| Formula | Symmetry | System | Functional | Remark | Result | experiment |
|---|---|---|---|---|---|---|
| WO2 | Fm-3m | - | r²SCAN | - | density of states within about 0.2 eV of the Fermi energy 1.535 states/eV per atom; average electron speed at the Fermi level 1.925 10⁵ m/s | - |
| rhombohedral chromium(III) selenide (Cr₂Se₃) | R3̄c, no. 167 | - | r2SCAN+SOC | - | density of states within about 0.2 eV of the Fermi energy 0.067 states/eV per atom; maximum local spin moment 3.181 Bohr magnetons; max. abs. orbital moment on a single atom 0.004 Bohr magnetons | Cr2Se3 (R-3): ordered moment 2.6 μB (for Cr, 6.5 K, quoted from the magnetic structure study of Adachi et al.) |
| tetragonal Mo₂PtTi₃ | P4/mmm, no. 123 | - | PBEsol+SOC | - | density of states within about 0.2 eV of the Fermi energy 1.013 states/eV per atom | - |
| tetragonal BaCaMg | I4mm, no. 107 | - | HSE06 | - | density of states within about 0.2 eV of the Fermi energy 1.026 states/eV per atom; average electron speed at the Fermi level 3.079 10⁵ m/s | - |
| tetragonal AuNNiSr₂ | P4/mmm, no. 123 | - | r²SCAN | - | density of states within about 0.2 eV of the Fermi energy 0.481 states/eV per atom; Drude plasma energy ħω_p averaged over directions 3.495 eV; Drude plasma frequency for light polarized in the basal plane 2.809 eV; ħω_p,c 4.569 eV; direction-averaged ρλ 19.27 10⁻¹⁶ Ω m²; basal-plane ρλ 32.26 10⁻¹⁶ Ω m² | - |
| tetragonal IrSrTi | P4/nmm, no. 129 | - | SCAN | - | density of states within about 0.2 eV of the Fermi energy 1.022 states/eV per atom | - |
| tetragonal Pd₂PtSc | P4/mmm, no. 123 | at 10 GPa | mBEEF | - | density of states within about 0.2 eV of the Fermi energy 0.689 states/eV per atom; average electron speed at the Fermi level 3.889 10⁵ m/s | - |
| tetragonal BaCuSr₂ | P4mm, no. 99 | - | WC | - | density of states within about 0.2 eV of the Fermi energy 1.067 states/eV per atom | - |
| tetragonal Nb₂Pt | I4/mcm, no. 140 | - | r²SCAN | - | density of states within about 0.2 eV of the Fermi energy 0.865 states/eV per atom | - |
| tetragonal Co₅MnNi₂ | I4/mmm, no. 139 | - | PBEsol+SOC | - | density of states within about 0.2 eV of the Fermi energy 1.198 states/eV per atom; maximum local spin moment 2.861 Bohr magnetons; max. abs. orbital moment on a single atom 0.079 Bohr magnetons | - |
| orthorhombic Pb₂Si₃Sn₃ | Amm2, no. 38 | at 1 GPa | r²SCAN | - | density of states within about 0.2 eV of the Fermi energy 0.096 states/eV per atom | - |
| monoclinic In₃S₂Se₂ | C2/m, no. 12 | (001)-plane biaxial strain: -1.5% | r2SCAN+D3(BJ) | - | density of states within about 0.2 eV of the Fermi energy 0.177 states/eV per atom; strain energy per atom 3.741 meV atom⁻¹; direction-averaged in-plane stress σip (positive for tension) -1.744 GPa | - |
| cubic Cu₅La | F4̄3m, no. 216 | - | rSCAN | - | density of states within about 0.2 eV of the Fermi energy 0.481 states/eV per atom | - |
| monoclinic Se₃Ta₂ | P2₁/m, no. 11 | - | r2SCAN+SOC | - | density of states within about 0.2 eV of the Fermi energy 0.374 states/eV per atom | - |
| tetragonal CrMgTi₂ | P4/mmm, no. 123 | - | PBEsol | - | density of states within about 0.2 eV of the Fermi energy 1.042 states/eV per atom; average electron speed at the Fermi level 2.026 10⁵ m/s; shear modulus (VRH average) 26.66 GPa; polycrystalline Young's modulus (Hill) 72.78 GPa; elastic modulus C11 201.4 GPa; elastic modulus C12 57.25 GPa | - |
| cubic F₆HfTa | Fm3̄m, no. 225 | in the unit cell of HfVF₆ | PBEsol | doubtful: a missing or small moment may come from starting with too little spin, or none | density of states within about 0.2 eV of the Fermi energy 0.875 states/eV per atom | - |
| rhombohedral As₂Ga₅Sb₃ | R3m, no. 160 | - | AM05 | - | density of states within about 0.2 eV of the Fermi energy 0.033 states/eV per atom | - |
| tetragonal RhTa | P4/nmm, no. 129 | - | r²SCAN | - | density of states within about 0.2 eV of the Fermi energy 0.858 states/eV per atom; average electron speed at the Fermi level 3.874 10⁵ m/s | - |
| hexagonal MoN₄Ti₃ | P6̄m2, no. 187 | - | HSE06 | - | density of states within about 0.2 eV of the Fermi energy 0.364 states/eV per atom; shear modulus (VRH average) 200.5 GPa; polycrystalline Young's modulus (Hill) 497.0 GPa; elastic modulus C11 564.2 GPa; elastic modulus C12 222.9 GPa; elastic modulus C13 108.9 GPa | - |
| orthorhombic AlNbTi | Imma, no. 74 | in the unit cell of NbVAl | r2SCAN+rVV10 | - | density of states within about 0.2 eV of the Fermi energy 0.856 states/eV per atom | - |
| tetragonal MoRh₂Ti₃ | P4/mmm, no. 123 | in the unit cell of Ti₃MoCu₂ | LDA | - | density of states within about 0.2 eV of the Fermi energy 0.718 states/eV per atom | - |
| cubic CoGaRe₂ | F4̄3m, no. 216 | in the unit cell of Mn₂CoGa | OFR2 | - | density of states within about 0.2 eV of the Fermi energy 0.339 states/eV per atom; average electron speed at the Fermi level 3.577 10⁵ m/s; spin polarization near the Fermi level 24.89 %; maximum local spin moment 1.309 Bohr magnetons | - |
| orthorhombic CuMoRu₅W | Amm2, no. 38 | - | HISS+SOC | - | density of states within about 0.2 eV of the Fermi energy 0.477 states/eV per atom | - |
| tetragonal As₂Ir₂Zr | I4/mmm, no. 139 | in the unit cell of ZrCo₂As₂ | r²SCAN | - | density of states within about 0.2 eV of the Fermi energy 0.629 states/eV per atom | - |
| beta-zirconium monosilicide | - | (010)-plane biaxial strain: +2% | OFR2 | - | density of states within about 0.2 eV of the Fermi energy 0.308 states/eV per atom; strain energy per atom 13.62 meV atom⁻¹; direction-averaged in-plane stress σip (positive for tension) 6.061 GPa | - |
| TiInSeS | R3m | - | vdW-DF | - | density of states within about 0.2 eV of the Fermi energy 0.584 states/eV per atom; average electron speed at the Fermi level 3.772 10⁵ m/s | - |
| NbMn4Al | F-43m | - | WC | - | density of states within about 0.2 eV of the Fermi energy 1.233 states/eV per atom; spin polarization near the Fermi level 52.11 %; maximum local spin moment 1.258 Bohr magnetons | - |
| Zr2Cu2GeSiP2 | P-4m2 | - | OFR2 | - | density of states within about 0.2 eV of the Fermi energy 0.147 states/eV per atom | - |
| monoclinic Au₂STe₂ | C2/m, no. 12 | - | r2SCAN+SOC | - | density of states within about 0.2 eV of the Fermi energy 0.238 states/eV per atom | - |
| tetragonal Cd₂NiRh | P4/mmm, no. 123 | - | r²SCAN | - | density of states within about 0.2 eV of the Fermi energy 0.374 states/eV per atom; average electron speed at the Fermi level 5.038 10⁵ m/s | - |
| rhombohedral Mo₂Nb₃Ru₂ | R3̄m, no. 166 | - | HSE06 | - | density of states within about 0.2 eV of the Fermi energy 0.678 states/eV per atom | - |
| In4GaN2Sb3 | R3m | - | HSE12s | doubtful | density of states within about 0.2 eV of the Fermi energy 0.149 states/eV per atom | - |